How well do first-principles methods describe KSnPS4 (P21/c)?

### Volume
| source | value | notes |
|---|---|---|
| r²SCAN | 26.85 Å³/atom | calculated |
| experiment | 24.97 Å³/atom | 100 K, diffraction |